Simulation summary

crystal & space group & system & functional & volume [Å³ per atom] & observed \\
\hline
orthorhombic KNiVF$_{6}$ & Imma & - & PBE+U & 15.7 & - \\
orthorhombic PbRu$_{3}$O$_{8}$ & Cmmm & -1% biaxial strain in the (001) plane & GFN1-xTB (tight binding) & 11.4 & - \\
hexagonal ZrWS$_{4}$ & P$\bar{6}$m2 & +1% biaxial strain in the (0001) plane & PBE+D3(BJ) & 19.6 & - \\
L12 AuCu$_{3}$ & - & - & DFT (PBE) & 13.5 & volume 13.08 Å³/atom (diffraction) \\